According to HSE, cubic Be1 Cu3 S4 in P-43m, No. 215 has a mean atomic volume of 16.6 A^3/atom. At the PET-OMat-S (machine-learned potential) level, orthorhombic CoSn2 (cobalt distannide) in Fddd, No. 70 shows a mean atomic volume of 18.7 A^3/atom. In experiments on CoSn2 (I4/mcm), the volume is 18.42 Å³/atom (diffraction). At the HSE level, ZnWN2 in P63/mmc shows a mean atomic volume of 9.8 A^3/atom. At the r²SCAN level, tetragonal Pd12 Ta2 V1 in I4/m, No. 87 shows a mean atomic volume of 15.0 A^3/atom. At the rev-vdW-DF2 level, trigonal Mo1 Se2 Te2 Ti1 in P3m1, No. 156 (+1.6% biaxial strain in the (0001) plane) shows a mean atomic volume of 24.1 A^3/atom. At the GGA-PBEsol level, monoclinic S4 Se1 Sn8 Te3 in C2/m, No. 12 shows a mean atomic volume of 26.5 A^3/atom. At the TM level, rhombohedral Hg3 Mg1 S4 in R3m, No. 160 shows a mean atomic volume of 25.0 A^3/atom. At the PET-OMAD-S (machine-learned potential) level, rhombohedral Al7 As1 P2 Sb4 in R3m, No. 160 shows a mean atomic volume of 25.5 A^3/atom. According to HSE06+D3, monoclinic C3H9ClSi in P21/m, No. 11 (at 8 GPa) has a mean atomic volume of 7.8 A^3/atom. Experimentally, C3H9ClSi (P21/m) at ambient pressure has a volume of 11.72 Å³/atom (157 K, diffraction). According to r²SCAN+D3(BJ), monoclinic C6H6INO in P21, No. 4 (at 0.5 GPa) has a mean atomic volume of 10.9 A^3/atom. At the r²SCAN level, fcc metallic rhodium (+1% biaxial strain in the (110) plane) shows a mean atomic volume of 13.9 A^3/atom. As measured, unstrained Rh (Fm-3m) has a volume of 13.75 Å³/atom (diffraction). According to HSE, Mg2GdAu in I4/mmm has a mean atomic volume of 21.0 A^3/atom. According to LDA, trigonal Ag2 F6 Pt1 in P-3m1, No. 164 has a mean atomic volume of 11.7 A^3/atom. At the GGA-PBEsol level, tetragonal H1 N1 Zr1 in P4222, No. 93 shows a mean atomic volume of 10.8 A^3/atom. According to MACE-MPA-0 (machine-learned potential), tetragonal Nb3 Si2 in P4/mbm, No. 127 (at 10 GPa) has a mean atomic volume of 15.1 A^3/atom. At the BLYP level, cubic Cs2 F6 Rb1 Sc1 in Fm-3m, No. 225 shows a mean atomic volume of 21.5 A^3/atom. At the GGA-PBEsol level, cubic Fe1 In1 La3 in Pm-3m, No. 221 shows a mean atomic volume of 27.8 A^3/atom. At the GGA-PBEsol level, Nd2MnReSn2 in P-4m2 shows a mean atomic volume of 23.4 A^3/atom. According to vdW-DF3-opt2, SrCaCo4As4 in I422 has a mean atomic volume of 16.4 A^3/atom. At the r²SCAN level, tetragonal O8 Si1 Sn3 in I-42m, No. 121 shows a mean atomic volume of 10.5 A^3/atom. At the EAM (force field) level, orthorhombic Pd1 Ta3 in Cmmm, No. 65 (at 12 GPa) (remark: doubtful: it relaxed to a cell whose proportions differ from the given one's by over 8%) shows a mean atomic volume of 16.6 A^3/atom. At the MACE-MPA-0 (machine-learned potential) level, orthorhombic Fe3 Re5 in Cmmm, No. 65 shows a mean atomic volume of 13.4 A^3/atom. At the HISS level, hexagonal Ag1 Al3 Ni1 Pt1 Zr3 in P-6, No. 174 shows a mean atomic volume of 17.3 A^3/atom. At the GGA-PBEsol level, monoclinic Cd3 Se2 Sn2 Te3 in C2/m, No. 12 shows a mean atomic volume of 26.7 A^3/atom.